LiLaAg2P2 [P-3m1] by HSE06 hybrid DFT => formation energy -0.81 eV/atom
Ti₄ZrCu [P4/mmm, no. 123] by r2SCAN meta-GGA => resistivity times mean free path, ρλ (along c) 18.83 10⁻¹⁶ Ω m²
CaOCl [C2/m, no. 12] by rVV10 => volume 19.5 Å³/atom
Pb₃CdSTe₃ [Amm2, no. 38] by WC => theoretical band gap 0.64 eV
Pb₂HfO₄ [P4₂/mbc, no. 135] by MACE-MPA-0 (machine-learned potential) => elastic constant C44 17.53 GPa, Poisson's ratio (Hill average) 0.383
HfZrPtTe₆ [Cm, no. 8] by HSE06 hybrid DFT => theoretical band gap 0.40 eV
Y2ZnIn [Fm-3m], +0.5% biaxial strain in the (110) plane by r²SCAN+SOC => density of states within about 0.2 eV of the Fermi level 0.642 states/eV per atom, mean Fermi velocity 3.773 10⁵ m/s, energy relative to the unstrained cell 0.521 meV/atom, mean in-plane stress, positive in tension 0.681 GPa
ScZr₂Mg [I4̄m2, no. 119] by optPBE-vdW => resistivity times mean free path, ρλ (in the basal plane) 13.02 10⁻¹⁶ Ω m², resistivity times mean free path, ρλ (along c) 17.84 10⁻¹⁶ Ω m²
CoAuBi₃ [P2₁/m, no. 11], +2% biaxial strain parallel to (001), zero out-of-plane strain by r2SCAN meta-GGA => lowest optical phonon at the zone centre (negative if imaginary) 25.04 cm⁻¹
Mg₄S₃O₅ [R3, no. 146] by DFT-LDA (remark: doubtful) => hole mass (harmonic mean over directions) 3.042 m_e
Pd₃Zn [I4/mmm, no. 139] by OFR2 => volume 14.3 Å³/atom
LaYO3 [P-6m2] by PBE0 => theoretical band gap 3.90 eV
La₂NiCu₃ [Pmm2, no. 25] by HSEsol => theoretical band gap 0.00 eV
SrPtP₂ [P2/m, no. 10] by HISS => bulk modulus 82 GPa
Pd₂Ag₃ [C2/m, no. 12] by rVV10 => theoretical band gap 0.00 eV
NaY2AgSe4 [P2/m] by r²SCAN0 => theoretical smallest direct gap 3.875 eV
CaCu₂Zn₂B [P4/mmm, no. 123] by HSE06 hybrid DFT => formation energy 0.00 eV/atom
epsilon-Ag₃Sn [Pmmn, no. 59], -1.5% [010] uniaxial strain by HSE06 hybrid DFT (remark: doubtful) => density of states within about 0.2 eV of the Fermi level 0.218 states/eV per atom
Mg₂Sc₂Ir₄B [I4/mmm, no. 139] by r²SCAN+SOC => density of states within about 0.2 eV of the Fermi level 0.251 states/eV per atom
Ti₂CuGe [P4/mmm, no. 123] by MACE-MPA-0 (machine-learned potential) (remark: without LO-TO splitting) => highest zone-center phonon frequency 260 cm-1
V4MoAl [P4/mmm] by DFT (PBEsol) => volume 13.6 Å³/atom
AgHg2AlS4 [I-42m] by DFT (PBEsol) => shear modulus (Hill average) 17.97 GPa, Young's modulus (Hill average) 49.44 GPa, elastic constant C11 82.78 GPa, elastic constant C12 59.76 GPa, elastic constant C13 59.05 GPa
wolframite-type MgMoO₄, -3.6% biaxial strain parallel to (001), zero out-of-plane strain by DFT (PBEsol) => lowest optical phonon at the zone centre (negative if imaginary) 128.3 cm⁻¹, mean electronic relative permittivity 5.065, long-wavelength refractive index (mean over directions) 2.251; vs measured: unstrained MgMoO4 (C2/m): refractive index = 1.84 (powder, at 589 nm, greatest principal value, grain immersion in white light)
delafossite PdCoO2 [R-3m], +1.2% shear strain between [11-20] and [1-100] by PET-MAD-S 1.6 (machine-learned potential) => energy relative to the unstrained cell 0.495 meV/atom, shear stress 1.267 GPa